Q: What does RPA@r²SCAN give for FeAsP (space group P2/m)?
A: The formation energy is -0.33 eV per atom.

Q: What does HISS give for TaRuCoGa (space group F-43m)?
A: The net spin moment is 0.25 μB/atom.

Task: estimate the evGW0@r²SCAN result for CdHfF6 (space group R-3) (at 6 GPa).
Answer: calculated E_g 9.66 eV

Q: What does rev-vdW-DF2 give for HfSnPtSe6 (space group P3m1)?
A: The cell volume per atom is 24.1 A^3/atom.

Q: What does rev-vdW-DF2 give for fluorite-type PtSn2?
A: The calculated E_g is 0.00 eV.

Task: estimate the DFT-HSE06 result for CoMoIrRh (space group Pmmm) (remark: without LO-TO splitting).
Answer: highest-frequency Γ mode without LO–TO splitting 221 cm^-1

Q: What does MACE-MPA-0 (machine-learned potential) give for Mn3Pt4Ni (space group Cmmm) (uniaxially strained by +3.6% along [100], zero transverse strain)?
A: The strain energy per atom is 12.12 meV per atom and the uniaxial stress (tension positive) is 6.942 GPa.

Q: What does EV93 give for TiRuO3 (space group R3c)?
A: The directional harmonic mean hole mass ⟨1/m_h*⟩⁻¹ is 1.109 m_e.

Task: estimate the DFT-HSE06 result for Zr2N2Te (space group Immm) (+2% biaxial strain in the (001) plane).
Answer: d_max from Te to its first coordination shell 2.999 Å and (001) out-of-plane strain -1.553 %

Task: estimate the DFT (LDA) result for wurtzite MgTe (space group P63mc) (+3.6% shear strain between [1-100] and [11-20]).
Answer: m_e* 0.15 m_e

Task: estimate the r²SCAN+D3(BJ) result for Bi2S2Se (space group R-3m).
Answer: cell volume per atom 27.1 A^3/atom

Task: estimate the PBEsol+DMFT result for BaOsFeO6 (space group P-31m).
Answer: maximum dynamically screened moment of a d shell in the paramagnetic state 2.952 μ_B and largest instantaneous d-shell magnetic moment 3.206 μ_B

Q: What does DFT-r2SCAN give for vanadium dioxide (space group Fmm2)?
A: The net spin moment is 0.28 μB/atom.

Task: estimate the DFT-HSE06 result for TaGeW2Si2 (space group Amm2) (pressure: 5 GPa).
Answer: density of states within about 0.2 eV of the Fermi energy 0.440 states/eV per atom

Q: What does DFT-HSE06 give for cadmium aluminate (space group R3m)?
A: The calculated E_g is 3.71 eV.

Task: estimate the PET-OMat-S (machine-learned potential) result for ScRhH6 (space group R-3m) (using the YRhH6 cell parameters).
Answer: elastic stiffness coefficient c11 98.65 GPa, elastic stiffness coefficient c12 26.59 GPa, elastic stiffness coefficient c13 25.38 GPa, elastic stiffness coefficient c33 113.5 GPa and elastic stiffness coefficient c44 -42.69 GPa

Q: What does r²SCAN+SOC give for A15 triniobium aluminide (pressure: 4.5 GPa)?
A: The density of states within about 0.2 eV of the Fermi energy is 1.426 states/eV per atom.

Task: estimate the DFT-r2SCAN result for Ti2Co3Ir (space group R-3m) (under +2.25% shear between [11-20] and [0001]).
Answer: mean distance to the closest neighbouring atom 2.485 Å, shortest Ti–X distance (X in the first shell) 2.733 Å and d_max from Ti to its first coordination shell 2.942 Å

Task: estimate the rVV10 result for C8H4Cr2Se8P2 (space group Cmce).
Answer: m_e* 2.04 m_e

Q: What does MACE-MPA-0 (machine-learned potential) give for FePd2Al3 (space group P4/mmm)?
A: The lowest ω_opt(Γ) (< 0 if imaginary) is 85.24 cm^-1.

Task: estimate the r²SCAN+D3(BJ) result for ordered GaTe0.5Se0.5 (space group P3m1).
Answer: m_e* 0.13 m_e

Q: What does DFT-r2SCAN give for InCr4NiSe8 (space group F-43m) (uniaxially strained by +2.25% along [001], zero transverse strain)?
A: The net spin moment is 0.93 μB/atom.

Q: What does DFT-r2SCAN give for silver copper sulfide (space group Pnma) (remark: doubtful: it includes the strain energy of another functional's geometry)?
A: The formation energy is -0.18 eV per atom.

Q: What does G0W0+BSE give for GeH4 (space group C2/c)?
A: The binding energy E_b of the lowest-energy direct exciton is 0.817 eV, the reflectance at 589 nm is 12.21 % and the refractive index at 589 nm is 2.074.

Task: estimate the MACE-MPA-0 (machine-learned potential) result for UCu2Si2 (space group I4/mmm).
Answer: cell volume per atom 15.8 A^3/atom
Experiment gives it a volume of 15.75 Å³/atom (diffraction).

Q: What does rev-vdW-DF2 give for Ca3Ag2Ga (space group P4/mmm)?
A: The density of states within about 0.2 eV of the Fermi energy is 0.612 states/eV per atom.

Task: estimate the PET-OMat-S (machine-learned potential) result for Heusler TiCo2Ga.
Answer: bulk modulus B 176 GPa

Q: What does DFT-PBEsol give for TiIr3Ga2 (space group P4/mmm) (pressure: 5 GPa)?
A: The cell volume per atom is 13.8 A^3/atom.

Q: What does DFT-HSE06 give for Sc3Ag3ReSe8 (space group R-3m)?
A: The directional harmonic mean hole mass ⟨1/m_h*⟩⁻¹ is 0.284 m_e and the max. atomic spin moment m_s is 2.262 μ_B.

Task: estimate the rev-vdW-DF2 result for HgSnS (space group Cmcm) (at 2 GPa).
Answer: cell volume per atom 24.8 A^3/atom

Q: What does WC give for D03-ordered triiron aluminide ((111) plane strained biaxially by -2%)?
A: The net spin moment is 1.45 μB/atom.
In experiments on unstrained Fe3Al (Fm-3m), the saturation moment per atom is 1.3 μB.

Q: What does SevenNet-0 (machine-learned potential) give for VMnCoNi (space group Pmmm) (remark: doubtful: it relaxed to a cell whose proportions differ from the given one's by over 8%)?
A: The formation energy is -0.12 eV per atom.